When Ta2Al [I41/amd] is calculated with r2SCAN meta-GGA, the atomic volume is 17 Å3/atom.
We ran r2SCAN meta-GGA on orthorhombic BaPd$_2$Sr [Amm2] and found that its atomic volume is 29 Å3/atom.
When triclinic AuF$_{12}$Na$_6$ [P$\bar{1}$] is calculated with r2SCAN meta-GGA, the atomic volume is 14 Å3/atom.
We ran r2SCAN meta-GGA on tetragonal Al$_2$Ni$_3$PdTi$_2$ [P$\bar{4}$m2] and found that its atomic volume is 13 Å3/atom.
We ran r2SCAN meta-GGA on trigonal Mo$_2$O$_8$RbY [P$\bar{3}$m1] and found that its atomic volume is 20 Å3/atom.
When cubic AgAuCd$_2$ [Fm$\bar{3}$m] is calculated with r2SCAN meta-GGA, the atomic volume is 19 Å3/atom. Experimentally, it has a volume of 18.35 Å³/atom (diffraction).
We ran r2SCAN meta-GGA on monoclinic Al$_3$Au$_2$La [C2/m] and found that its atomic volume is 20 Å3/atom.
When tetragonal AuGe$_2$Hf [P4/nmm] is calculated with r2SCAN meta-GGA, the atomic volume is 18 Å3/atom.
We ran r2SCAN meta-GGA on Eu2Ir2O7 [Fd-3m] and found that its atomic volume is 12 Å3/atom.
We ran r2SCAN meta-GGA on monoclinic BaCa$_2$Pd$_2$ [C2/m] and found that its atomic volume is 31 Å3/atom.
We ran r2SCAN meta-GGA on tetragonal CoZn [P4/mmm] and found that its atomic volume is 12 Å3/atom.
We ran r2SCAN meta-GGA on tetragonal AlCaCuGe$_2$ [I$\bar{4}$m2] and found that its atomic volume is 18 Å3/atom.
When Ti4ZnAlO2 [P-6m2] is calculated with r2SCAN meta-GGA, the atomic volume is 13 Å3/atom.
When MnNbS4 [C2/m] is calculated with r2SCAN+rVV10, the atomic volume is 19 Å3/atom.
When tetragonal NiO$_4$Rh [I4$_1$md] is calculated with r2SCAN+U, the atomic volume is 10 Å3/atom.
When orthorhombic Au$_5$GaPd$_6$ [Immm] is calculated with r2SCAN meta-GGA, the atomic volume is 16 Å3/atom.